Simulation summary

Q: What does r2SCAN+rVV10 give for MnSb2Te4 (C2/m)?
A: The calculated least direct gap slope with log volume is 2.03 eV, the log moment slope with log volume is 0.06 and the hydrostatic bulk modulus is 26.5 GPa.

Task: estimate the r2SCAN+U result for α-CrSr2O4.
Answer: calculated least direct gap slope with log volume 1.07 eV, log moment slope with log volume 0.51 and hydrostatic bulk modulus 134 GPa

Task: estimate the r2SCAN+rVV10 result for C2H8Cl2MnN4O2 (Iba2).
Answer: calculated least direct gap slope with log volume 2.34 eV, log moment slope with log volume 0.03 and hydrostatic bulk modulus 20.6 GPa

Q: What does r2SCAN give for ordered LiTa0.5Nb0.5O3 (R3)?
A: The calculated least direct gap slope with log volume is -2.36 eV and the hydrostatic bulk modulus is 124 GPa.

Q: What does r2SCAN+rVV10 give for HfZrSeS5 (Pm)?
A: The calculated least direct gap slope with log volume is 0.82 eV and the hydrostatic bulk modulus is 36.6 GPa.

Task: estimate the r2SCAN result for tetragonal double perovskite TaYBa2O6.
Answer: calculated least direct gap slope with log volume -3.53 eV and hydrostatic bulk modulus 146 GPa
Experimentally, TaYBa2O6 (Fm-3m) has a bulk modulus of 157 GPa (powder, synchrotron X-ray diffraction in a diamond anvil cell).

Task: estimate the r2SCAN+U result for V2Gd2O7 (C2).
Answer: calculated least direct gap slope with log volume -1.15 eV, log moment slope with log volume 0.06 and hydrostatic bulk modulus 118 GPa

Q: What does r2SCAN give for SnSr2O2Se2 (C2/m)?
A: The calculated least direct gap slope with log volume is -2.12 eV and the hydrostatic bulk modulus is 56.3 GPa.

Task: estimate the r2SCAN+U result for BaMnS2O8 (P321).
Answer: calculated least direct gap slope with log volume -1.60 eV, log moment slope with log volume 0.00 and hydrostatic bulk modulus 28.2 GPa

Task: estimate the r2SCAN result for ScBa2F8 (C2/m).
Answer: calculated least direct gap slope with log volume 0.70 eV, log moment slope with log volume 0.03 and hydrostatic bulk modulus 27.4 GPa

Q: What does r2SCAN give for NbMgLa2O6 (P21/c)?
A: The calculated least direct gap slope with log volume is 0.19 eV, the log moment slope with log volume is 0.11 and the hydrostatic bulk modulus is 154 GPa.

Q: What does r2SCAN give for LiScSi2O6 (C2/c)?
A: The calculated least direct gap slope with log volume is -2.67 eV and the hydrostatic bulk modulus is 109 GPa.
Measurements on LiScSi2O6 (C2/c) find a bulk modulus of 111 GPa (clinopyroxene HT-C2/c).

Q: What does r2SCAN+rVV10 give for AgRb2AsS4 (P-1)?
A: The calculated least direct gap slope with log volume is -0.47 eV and the hydrostatic bulk modulus is 20.4 GPa.

Task: estimate the r2SCAN result for BaMoO4 (P21/m).
Answer: calculated least direct gap slope with log volume 1.66 eV and hydrostatic bulk modulus 29.6 GPa
As measured, BaMoO4 (scheelite, I41/a) has a bulk modulus of 56 GPa (high-pressure synchrotron powder X-ray diffraction).

Task: estimate the r2SCAN result for PtCuAg2O4 (P2/m).
Answer: calculated least direct gap slope with log volume -4.04 eV, log moment slope with log volume -0.60 and hydrostatic bulk modulus 135 GPa

Q: What does r2SCAN give for Sc6SeO12 (R-3)?
A: The calculated least direct gap slope with log volume is -4.06 eV and the hydrostatic bulk modulus is 184 GPa.